Crystal	Symmetry	System	Method	Remark	Result	observed
orthorhombic palladium disulfide	Pbca	-	MS2	-	enthalpy of formation -0.26 eV/atom	formation enthalpy -0.27 eV per atom (give or take 0.044, at 298 K)
monoclinic CaB3O3(OH)5·4H2O	P21/c	-	PBE	-	cell volume per atom 8.7 Å3/atom	-
cubic Zr3Al	Pm-3m	-	optB86b-vdW	-	B_0 104 GPa	-
wolframite-type magnesium tungsten oxide	P2/c	-	LDA	without LO-TO splitting	highest phonon wavenumber at q = 0 (without LO–TO splitting) 919 cm^-1	highest zone-centre phonon 916.8 cm⁻¹ (wolframite, single crystal, Raman scattering)
chalcopyrite copper indium diselenide	I-42d	-	BEEF-vdW	-	elastic constant C33 64.8 GPa; elastic constant C44 28.2 GPa; elastic constant C66 28.1 GPa	-
trigonal selenium	-	on the r2SCAN+rVV10 structure	r2SCAN	of the electrons alone, at long wavelengths	real part of the refractive index 3.28; optical birefringence 0.777	refractive index 2.79 (single crystal, at 1060 nm, in the basal plane, 293 K), size of the birefringence 1.04 (trigonal)
Ca10Ge16B6O51	Pba2	on the r2SCAN structure	r2SCAN0	-	theoretical lowest direct bandgap 6.15 eV	-
orthorhombic perovskite samarium scandate	-	-	r2SCAN	-	B_0 178 GPa	-
monoclinic Li2ZnSnSe4	Pc	-	HSE06	-	theoretical lowest direct bandgap 2.62 eV	band gap 2.0 eV (powder, diffuse reflectance)
hexagonal Co2Al5	P63/mmc	-	PBEsol	-	enthalpy of formation -0.47 eV/atom	formation enthalpy -70 kcal/mol (hexagonal)
Zr5Pb3	P63/mcm	-	optB88-vdW	-	cell volume per atom 23.7 Å3/atom	volume 23.04 Å³/atom (diffraction)
fluorite uranium(IV) oxide	-	-	BEEF-vdW	-	cell volume per atom 13.5 Å3/atom	volume 13.63 Å³/atom (diffraction)
FeBr2	P-3m1	on the r2SCAN structure	HSE06	on the structure from r²SCAN, of the electrons alone, at long wavelengths	real part of the refractive index 1.93; optical birefringence 0.251	-
9R-BaRuO3	R-3m	-	revPBE+D3	-	cell volume per atom 13.8 Å3/atom	volume 13.78 Å³/atom (diffraction)
rhombohedral cobalt metatitanate (CoTiO3)	R-3	-	MS2	-	lattice parameter a 5.062 Å; c 13.791 Å	a = 5.066, c = 13.918 Å (ilmenite type, 298 K, X-ray diffraction)
vacancy-ordered double perovskite Rb2TeBr6	Fm-3m	on the r2SCAN+rVV10 structure	G0W0 and the Bethe-Salpeter equation, for the lowest exciton, which may be dark or indirect	estimated for the indirect exciton, with the direct one at 3.27 eV	theoretical optical bandgap (E_g^opt) 2.91 eV	optical gap 2.07 eV (powder, UV-visible absorption edge)
chalcopyrite copper iron sulfide	-	-	AM05	in its own antiferromagnetic order	total magnetic moment per atom 0.00 μB per atom	-
CaSi2B2O8	Pnma	-	B3LYP	-	theoretical E_g 7.86 eV	-
monoclinic aluminum trichloride (AlCl3)	C2/m	-	rVV10	-	lattice parameter a 5.985 Å; b-axis lattice constant 10.356 Å; c 6.101 Å; unit-cell angle β 108.65 °	a = 5.914, b = 10.234, c = 6.148 Å (diffraction structure refinement, on the paper's own axes)
defect chalcopyrite HgIn2Te4	-	-	PBEsol	-	enthalpy of formation -0.25 eV/atom	-
chromium aluminum carbide MAX phase	-	-	LDA	-	cell volume per atom 10.5 Å3/atom	-
tetragonal zinc arsenide (Zn3As2)	P42/nmc	on the r2SCAN structure	DD-RSH-CAM	-	theoretical lowest direct bandgap 0.76 eV	Zn3As2 (I41/acd): band gap 1.0 eV
hexagonal chromium gallium carbide (Cr2GaC)	P63/mmc	-	BEEF-vdW	in its own antiferromagnetic order	total magnetic moment per atom 0.00 μB per atom	-
cubic potassium niobium oxide (KNbO3)	Pm-3m	-	HSEsol	-	enthalpy of formation -2.67 eV/atom	KNbO3 (orthorhombic perovskite, Amm2): formation enthalpy -1336 kJ/mol, or -2.769 eV/atom (powder, 298 K, oxide melt solution calorimetry with thermochemical cycle)